fcc indium / revPBE / volume per atom: 28 Å^3/atom [measured: In (I4/mmm): volume = 25.49 Å³/atom (diffraction)]
defect chalcopyrite cadmium indium telluride (I-4) / MACE-MPA-0 (machine-learned potential) / volume per atom: 37 Å^3/atom [measured: volume = 34.10 Å³/atom (diffraction)]
TaNBr (Cmmm) / GGA-PBEsol / density of states within about 0.2 eV of the Fermi energy: 0.445 states/eV per atom
beryllium (P6₃/mmc) / WC / softest optical mode frequency at q = 0 (negative if unstable): 470.8 1/cm
InGa₃As₄ (Amm2), +4.5% biaxial strain in the (001) plane / GGA-PBEsol (remark: without LO-TO splitting) / top zone-centre optical mode: 233 1/cm
Al₂NP (P3m1) / GGA-PBE / softest optical mode frequency at q = 0 (negative if unstable): 148.5 1/cm
lead tin fluoride (C222₁), -1% biaxial strain in the (010) plane / GGA-PBEsol / computed direct gap E_g,dir: 3.102 eV [measured: unstrained PbSnF4 (fluorite, Fm-3m): band gap = 3.5 eV (quenched to room temperature)]
YGaN₂ (P3m1) / GGA-PBEsol / conduction-band effective mass: 0.34 m0
PtMoSe₂Te₂ (P3m1) / r²SCAN+rVV10 (remark: doubtful: it includes the strain energy of another functional's geometry) / formation energy from the elements: -0.2 eV per atom
ZnGeBr₅Cl, isolated sheet / DFT-LDA / IP: 7.2 eV
Gd₆Pd₇Ga₈Al₈ (Fm-3m) / PBE+U / a: 12.90 Å
AgLiNb₂O₆ (R3), on the lattice of NaLiNb2O6 / GGA-PBE / computed electronic band gap: 2.2 eV